Calculated properties

## calcite-type gallium borate
PET-OMat-S (machine-learned potential) results
C44: 66.69 GPa
Poisson's ratio (Hill): 0.270
isotropic aggregate VP: 7.997 km/s
vt (polycrystal): 4.489 km/s
ΘD (elastic): 716.9 K

## fluorite-type Ga₂Pt (Fm-3m)
PBEsol results
C44: 30.08 GPa

## ScInN2 (P-3m1)
MACE-MPA-0 (machine-learned potential) results
C44: 92.32 GPa

## ordered HgSe₀.₅Te₀.₅ (R3m)
MACE-MPA-0 (machine-learned potential) results
C44: 12.19 GPa
Poisson's ratio (Hill): 0.337
isotropic aggregate VP: 2.767 km/s
vt (polycrystal): 1.373 km/s
ΘD (elastic): 141.4 K

## In6AlSb7 (R3)
SevenNet-l3i5 (machine-learned potential) results
C44: 11.43 GPa

## PbSnSe2 (P4/mmm)
LDA results
remark: doubtful
C44: 20.94 GPa
Poisson's ratio (Hill): 0.251
isotropic aggregate VP: 3.737 km/s
vt (polycrystal): 2.155 km/s
ΘD (elastic): 239.2 K

## BiAg₂SrP (I4mm)
PET-OMat-S (machine-learned potential) results
C44: 16.99 GPa
Poisson's ratio (Hill): 0.345
isotropic aggregate VP: 3.101 km/s
vt (polycrystal): 1.508 km/s
ΘD (elastic): 173.1 K

## InGaCr₄C₂ (P-6m2)
PET-OMat-S (machine-learned potential) results
C44: 99.55 GPa
Poisson's ratio (Hill): 0.232
isotropic aggregate VP: 6.015 km/s
vt (polycrystal): 3.552 km/s
ΘD (elastic): 511.9 K

## InGa2As3 (P63mc)
SevenNet-l3i5 (machine-learned potential) results
C44: 23.54 GPa
Poisson's ratio (Hill): 0.284
Vickers hardness (empirical model): 3.956 GPa
isotropic aggregate VP: 4.111 km/s
vt (polycrystal): 2.259 km/s
ΘD (elastic): 253.6 K

## ordered Sn₀.₂₅Ge₀.₇₅Te (R-3m)
PBEsol results
C44: 62.06 GPa
Poisson's ratio (Hill): 0.204
isotropic aggregate VP: 4.034 km/s
vt (polycrystal): 2.459 km/s
ΘD (elastic): 269.5 K
experiment: Sn0.25Ge0.75Te (alloy, R3m): longitudinal speed of sound 3 km/s (resonant ultrasound spectroscopy), transverse speed of sound 1.6 km/s (resonant ultrasound spectroscopy); Sn0.25Ge0.75Te (alloy, R3m): Poisson's ratio 0.29 (resonant ultrasound spectroscopy at room temperature)

## V₂Ti₃CN₄ (R3m)
PET-MAD-S 1.6 (machine-learned potential) results
C44: 189.3 GPa

## YAlO₃ (P3m1)
SevenNet-l3i5 (machine-learned potential) results
C44: 39.54 GPa
Poisson's ratio (Hill): 0.292
isotropic aggregate VP: 5.652 km/s
vt (polycrystal): 3.064 km/s
ΘD (elastic): 437.3 K
experiment: YAlO3 (Pnma): longitudinal speed of sound 8.13 km/s (at room temperature, from the elastic moduli and density); YAlO3 (perovskite structure, Pnma): transverse speed of sound 4.57 km/s (polycrystal)

## Al₂NP (P3m1)
MACE-MPA-0 (machine-learned potential) results
C44: 53.90 GPa
Poisson's ratio (Hill): 0.300
Vickers hardness (empirical model): 8.209 GPa
isotropic aggregate VP: 8.394 km/s
vt (polycrystal): 4.485 km/s
ΘD (elastic): 602.2 K

## Ga4P2AsSb (R3m), on the lattice of In4P2AsSb
PBEsol results
remark: doubtful
C44: 25.45 GPa
Poisson's ratio (Hill): 0.075
isotropic aggregate VP: 3.540 km/s
vt (polycrystal): 2.400 km/s
ΘD (elastic): 255.8 K

## PtPd (P4/mmm), on the lattice of PdNi
PET-OMat-S (machine-learned potential) results
C44: 197.2 GPa
Poisson's ratio (Hill): 0.385
isotropic aggregate VP: 5.594 km/s
vt (polycrystal): 2.422 km/s
ΘD (elastic): 344.9 K

## ZrNaS₂ (R3m)
PET-OMat-S (machine-learned potential) results
C44: 21.74 GPa
Poisson's ratio (Hill): 0.279
isotropic aggregate VP: 5.190 km/s
vt (polycrystal): 2.872 km/s
ΘD (elastic): 349.3 K

## NiPt₂Rh (P3m1)
PET-OMat-S (machine-learned potential) results
C44: 23.59 GPa
Poisson's ratio (Hill): 0.389
isotropic aggregate VP: 4.272 km/s
vt (polycrystal): 1.819 km/s
ΘD (elastic): 252.1 K

## ScYN2 (P4/mmm)
SevenNet-l3i5 (machine-learned potential) results
C44: 121.1 GPa

## Co₃MnLi₂O₈ (R3m)
PET-OMat-S (machine-learned potential) results
C44: 43.89 GPa
Poisson's ratio (Hill): 0.284
isotropic aggregate VP: 6.484 km/s
vt (polycrystal): 3.563 km/s
ΘD (elastic): 552.8 K

## Ga₅BN₆ (R3)
GFN1-xTB (tight binding) results
C44: 52.96 GPa
Poisson's ratio (Hill): 0.275
Vickers hardness (empirical model): 9.598 GPa
isotropic aggregate VP: 6.171 km/s
vt (polycrystal): 3.440 km/s
ΘD (elastic): 506.3 K

## ordered In₀.₅Al₀.₅P (P3m1)
PET-OMat-S (machine-learned potential) results
C44: 32.83 GPa
Poisson's ratio (Hill): 0.267
Vickers hardness (empirical model): 5.733 GPa
isotropic aggregate VP: 5.762 km/s
vt (polycrystal): 3.248 km/s
ΘD (elastic): 375.6 K

## PtCoRu₂Si₈ (R3m)
PET-OMat-S (machine-learned potential) results
C44: 51.47 GPa

## ZrSiC₂ (R3m)
PET-OMat-S (machine-learned potential) results
C44: 22.81 GPa
Poisson's ratio (Hill): 0.341
isotropic aggregate VP: 7.162 km/s
vt (polycrystal): 3.518 km/s
ΘD (elastic): 493.4 K

## In₃Au (P4₂/mnm)
SevenNet-0 (machine-learned potential) results
C44: 2.83 GPa
Poisson's ratio (Hill): 0.450
isotropic aggregate VP: 2.283 km/s
vt (polycrystal): 0.689 km/s
ΘD (elastic): 77.88 K

## CoPdOSe (R3m)
CHGNet 0.3.0 (machine-learned potential) results
C44: 6.76 GPa
Poisson's ratio (Hill): 0.418
isotropic aggregate VP: 3.225 km/s
vt (polycrystal): 1.209 km/s
ΘD (elastic): 166.2 K

## Al₂In₄N₃Sb₃ (P3m1)
PET-OMat-S (machine-learned potential) results
C44: 11.61 GPa
Poisson's ratio (Hill): 0.401
isotropic aggregate VP: 3.551 km/s
vt (polycrystal): 1.443 km/s
ΘD (elastic): 171.2 K

## As₂AlNP₂ (P3m1)
MACE-MPA-0 (machine-learned potential) results
remark: doubtful: it relaxed to a cell whose proportions differ from the given one's by over 8%
C44: 4.34 GPa

## Mo (Im-3m)
PBEsol results
C44: 108.9 GPa
Poisson's ratio (Hill): 0.302
isotropic aggregate VP: 6.561 km/s
vt (polycrystal): 3.493 km/s
ΘD (elastic): 467.9 K
experiment: C44 109 GPa (single crystal, 293 K), Poisson's ratio 0.32, longitudinal speed of sound 6370 m/s, or 6.37 km/s (bcc, 298 K), transverse speed of sound 3350 m/s (298 K), Debye temperature 375 K (calorimetric, fit at T near theta/2)

## Cd₃HgS₂Te₂ (P3m1)
PET-OMat-S (machine-learned potential) results
C44: 11.89 GPa

## TiSiC₂ (P6₃mc)
PET-OMAD-S (machine-learned potential) results
C44: 49.78 GPa
Poisson's ratio (Hill): 0.309
isotropic aggregate VP: 8.926 km/s
vt (polycrystal): 4.692 km/s
ΘD (elastic): 689.4 K

## ordered Sc₀.₈₇₅In₀.₁₂₅N (R-3m)
PET-OMat-S (machine-learned potential) results
C44: 118.2 GPa
Poisson's ratio (Hill): 0.217
isotropic aggregate VP: 8.796 km/s
vt (polycrystal): 5.287 km/s
ΘD (elastic): 766.6 K

## CuRe (P4/mmm)
PBE results
C44: 129.2 GPa